Simulation summary

Calculations on PbZrO2Se (space group P4/mmm) with MACE-MPA-0 (machine-learned potential) yield a bulk modulus of 101 GPa.

Calculations on the titanium chromium aluminum carbide TiCrAlC (space group P-3m1, trigonal) (under biaxial strain of +2% in the (0001) plane) with DFT (r2SCAN) yield a density of states within about 0.2 eV of the Fermi level of 0.432 states/eV per atom.

With DFT-PBEsol, we obtain for GeSiC2 (space group P3m1, trigonal) (under biaxial strain of +1% in the (0001) plane) a strain normal to the (0001) plane of -0.213 %.

With DFT-PBEsol, we obtain for SnGeC2 (space group Cm, monoclinic) (under biaxial strain of -0.5% in the (001) plane) a hole mass (harmonic mean over directions) of 0.378 m_e, an energy relative to the unstrained cell of 1.001 meV/atom and a mean in-plane stress, positive in tension of -2.071 GPa.

With DFT (r2SCAN), we obtain for Hf2V2CN3 (space group C2/m, monoclinic) (under biaxial strain of +1% in the (100) plane) a density of states within about 0.2 eV of the Fermi level of 0.513 states/eV per atom, an energy relative to the unstrained cell of 3.538 meV/atom and a mean in-plane stress, positive in tension of 5.289 GPa.

With DFT-PBE, we obtain for Ba2SrTi3O9 (space group Cmmm) (-1.5% uniaxial strain along [001]) (remark: doubtful) a hole mass (harmonic mean over directions) of 1.201 m_e.

With DFT (LDA), we obtain for intermetallic Nb2Mo4IrPt (space group Pm, monoclinic) (uniaxial strain ε = +1.6% along [010]) a lattice constant a of 4.960 Å, a lattice constant b of 5.045 Å, a lattice constant c of 4.971 Å, a density of 12.78 g/cm³, a mean distance to the nearest neighbour of 2.540 Å and a shortest distance from Pt to its first shell of neighbours of 2.762 Å.

Calculations on the tungsten molybdenum silicide W3MoSi8 (space group Cmmm, orthorhombic) (under biaxial strain of +1% in the (100) plane) with DFT-PBE yield an energy relative to the unstrained cell of 4.484 meV/atom and a mean in-plane stress, positive in tension of 5.237 GPa.

With GFN1-xTB (tight binding), we obtain for W2Mo2Se7Te (space group Pm) (remark: doubtful) a mean electron effective mass of 0.73 m_e.

Calculations on ZrN (space group P63/mmc) with DFT-PBE yield a density of states within about 0.2 eV of the Fermi level of 0.278 states/eV per atom and a mean Fermi velocity of 4.761 10⁵ m/s.

Measurements on SnSSe (alloy, P-3m1) find a band gap of 1.59 eV (nanostructure, diffuse reflectance). Calculations on SnSSe (space group Imma, orthorhombic) with hybrid DFT (HSE06) yield a theoretical band gap of 1.09 eV.

Calculations on intermetallic Be2RuPt (space group P4/mmm, tetragonal) (at 2 GPa) with DFT (r2SCAN) yield a density of states within about 0.2 eV of the Fermi level of 0.566 states/eV per atom.

Calculations on ScAl2InO6 (space group R3) with MACE-MPA-0 (machine-learned potential) yield a volume of 10.3 Å³/atom.

Calculations on Li4Zn2SiGeO8 (space group Pm, monoclinic) with DFT-PBEsol yield a mean electron effective mass of 0.42 m_e.

With SevenNet-0+D3(BJ) (machine-learned potential), we obtain for Mg4Hf2SnSiN8 (space group P1, triclinic) a bulk modulus of 143 GPa.

Calculations on the tantalum oxide Ta2O5 (space group Pbam, orthorhombic) (under biaxial strain of +2.4% in the (010) plane) with DFT (r2SCAN) yield a mean electron effective mass of 0.70 m_e.

Calculations on the tantalum niobium oxide Ta3NbO10 (space group Cm, monoclinic) with DFT-PBEsol (remark: doubtful) yield a mean electron effective mass of 0.42 m_e.

Experimentally, unstrained HfN (Fm-3m) has a volume of 11.53 Å³/atom (diffraction). With revPBE, we obtain for rock-salt HfN (space group Fm-3m) (-0.8% biaxial strain in the (001) plane) a volume of 11.8 Å³/atom.

With PET-OMat-S (machine-learned potential), we obtain for Nb3V3C4 (space group P4mm) (at 2.5 GPa) a volume of 11.9 Å³/atom.

With DFT-PBEsol, we obtain for the gallium aluminum antimonide GaAlSb2 (space group R3m, rhombohedral) a lowest optical phonon at the zone centre (negative if imaginary) of 44.50 cm⁻¹.

With rev-vdW-DF2, we obtain for HfSiC2 (space group Pmm2, orthorhombic) a density of states within about 0.2 eV of the Fermi level of 0.372 states/eV per atom.

Calculations on In2Ga2PAs3 (space group R3m, rhombohedral) with PET-OMat-S (machine-learned potential) yield a volume of 26.0 Å³/atom.

Calculations on Cd4SSeTe2 (space group Pmm2, orthorhombic) with DFT-PBE yield a density of 6.655 g/cm³, a mean distance to the nearest neighbour of 2.833 Å, a lattice constant a of 4.084 Å, a lattice constant b of 5.915 Å, a lattice constant c of 8.428 Å and a mean distance from the Cd site to its 6 nearest neighbours of 2.946 Å.

Calculations on delafossite ScAgO2 with DFT (r2SCAN) yield a mean electron effective mass of 0.59 m_e.